First-principles data

According to PBEsol, Co$_{3}$Mn (R-3m, no. 166) has a magnetization M of 1.97 Bohr magnetons per atom. In the lab, Co0.75Mn0.25 (alloy, Fm-3m) shows a saturation moment per atom of 0.5 μB (magnetisation).
At the PET-OMat-S (machine-learned potential) level, Mn$_{2}$CsP$_{2}$ (I4/mmm, no. 139) shows an E$_{form}$ of -0.50 eV/atom.
According to r2SCAN+rVV10, SnSi3 (R3) (on the lattice of GeSi3) has a computed band gap of 0.19 eV.
According to LDA, ordered Ba$_{0.75}$Sr$_{0.25}$O (Pm-3m, no. 221) ([110]–[001] shear strain: +2.25%) has a computed direct band gap of 1.777 eV.
According to r2SCAN, AlW$_{2}$Hf$_{2}$C$_{3}$ (P-3m1, no. 164) ((0001) biaxial strain, ε = -3%) has a cell volume per atom of 12.7 Å3/atom.
At the LDA level, ordered AlSe$_{0.75}$S$_{0.25}$ (P3m1, no. 156) (in the Ga$_{4}$Se$_{3}$S lattice) shows a harmonic mean of the directional hole effective masses of 0.418 m₀.
At the PBEsol+D3(BJ) level, ordered AlP$_{0.5}$As$_{0.5}$ (Pmn2$_{1}$, no. 31) shows a cell volume per atom of 21.2 Å3/atom.
According to r2SCAN, SnTiPb$_{2}$O$_{6}$ (P4/mmm, no. 123) has a harmonic mean of the directional hole effective masses of 0.542 m₀.
At the PBEsol level, CuKBrI (R3m, no. 160) (P = 1.5 GPa) shows an electron band mass of 0.25 m₀.
According to PET-OMAD-S (machine-learned potential), VHf$_{2}$C$_{3}$ (C2/m, no. 12) (ε_[010] = +1%, uniaxial) has a cell volume per atom of 11.1 Å3/atom.
At the EAM (force field) level, Cu$_{3}$Pt$_{2}$Co$_{3}$ (P4mm, no. 99) ((001) biaxial strain, ε = -1%) shows an elastic strain energy of 1.003 meV per atom and a mean in-plane stress (negative in compression) of -1.398 GPa.
According to PET-OMat-S (machine-learned potential), Sn$_{2}$AuPd$_{2}$Cu (P-3m1, no. 164) has an E$_{form}$ of -0.26 eV/atom.
According to r2SCAN, InSc$_{2}$YN$_{4}$ (I-4m2, no. 119) ((001) biaxial strain, ε = -0.75%) has an elastic strain energy of 1.664 meV per atom and a mean in-plane stress (negative in compression) of -2.881 GPa.
At the LDA level, NbTi$_{2}$N$_{3}$ (Fmmm, no. 69) shows a computed band gap of 0.00 eV.
At the PBEsol level, NbVN$_{2}$ (P-6m2, no. 187) (biaxially strained by +3% in the (11-20) plane, cell otherwise fixed) (remark: doubtful: it includes the strain energy of another functional's geometry) shows an elastic strain energy of 61.14 meV per atom.
According to r2SCAN, MnNb$_{2}$B$_{2}$ (P4/mbm, no. 127) has a magnetization M of 0.13 Bohr magnetons per atom.